Computed values

| compound | space group | case | method | volume [Å³ per atom] | lab value |
|---|---|---|---|---|---|
| Ni2CuIn2 | P3m1 | - | r2SCAN+rVV10 | 15.6 | - |
| Cu2GaGe3Sr2 | No. 38 | - | PBEsol | 20.2 | - |
| C10H6O6 | No. 15 | P = 3 GPa | HSE06+D3 | 8.8 | C10H6O6 (C2/c) at ambient pressure: volume = 10.47 Å³/atom (296 K, diffraction) |
| BaRu3Cu2 | P6/mmm | - | TM | 17.0 | - |
| BaSrNi2Zn2Ge4 | C222 | at 8 GPa | HSE06 | 17.8 | - |
| CrRu5 | No. 65 | - | PBEsol | 13.1 | - |
| B2V3 | No. 127 | (001)-plane biaxial strain: +1.6% | r2SCAN | 10.0 | unstrained B2V3 (P4/mbm): volume = 10.02 Å³/atom (diffraction) |
| CdO | No. 186 | P = 4 GPa | vdW-DF3-opt2 | 16.0 | CdO (Fm-3m) at ambient pressure: volume = 12.94 Å³/atom (diffraction) |
| AgS8Sc5 | No. 216 | (111)-plane biaxial strain: +0.5% | r2SCAN | 22.2 | - |
| ThCr2Si2-type As2BaNi2 | - | - | PBEsol | 19.3 | - |
| As3Ga2K2 | No. 14 | uniaxial strain ∥ [100]: +0.75% | PBEsol | 25.8 | unstrained As3Ga2K2 (P21/c): volume = 25.95 Å³/atom (diffraction) |
| Rh3NiAl6 | Amm2 | at 4 GPa | r2SCAN | 13.1 | - |
| Al2Cd2Y | No. 139 | - | r2SCAN+SOC | 21.5 | - |
| Hf3Ge2 | P4/mbm | -1.2% biaxial strain in the (001) plane | PBEsol | 18.1 | - |
| M-type LuO4Ta | No. 15 | (001)-plane biaxial strain: -1% | HSE06 | 11.8 | unstrained LuO4Ta (P2/c): volume = 11.92 Å³/atom (diffraction) |
| Pt12AlSi3 | P4/mmm | - | mBEEF | 14.0 | - |
| I8Pd4SeTe3 | No. 8 | - | MACE-MPA-0+D3(BJ) (machine-learned potential) | 29.3 | - |
| CoCuIn8Ni2 | No. 89 | - | r2SCAN+rVV10 | 18.3 | - |
| NNbTa | No. 8 | (001)-plane biaxial strain: -1.5% | PET-OMAD-S (machine-learned potential) | 13.0 | - |
| ZrPt7 | Fm-3m | +3% uniaxial strain along [111] | PBEsol | 15.7 | - |
| AuCs4H3 | No. 47 | - | r2SCAN | 37.4 | - |
| Ag | No. 229 | P = 7.5 GPa | r2SCAN-L | 16.6 | Ag (Fm-3m) at ambient pressure: volume = 17.05 Å³/atom (293 K, diffraction) |
| O6RuTi2 | No. 149 | - | PET-OMat-S (machine-learned potential) | 10.6 | - |
| CoPt | No. 129 | - | EAM (force field) | 12.9 | CoPt (P4/mmm): volume = 13.34 Å³/atom (diffraction) |